Calculated properties

tetragonal CaMn2P2 (space group I4/mmm, no. 139) by r²SCAN → maximum local magnetic moment 3.52 μ_B, saturation magnetisation μ_0M_s 0.00 T, energy of the lowest non-ferromagnetic order relative to the ferromagnetic state -308 meV per magnetic atom [experiment: CaMn2P2 (P-3m1): ordered moment = 4.2 μB (for Mn, give or take 0.5, at a low temperature, by neutron diffraction, on a single crystal)]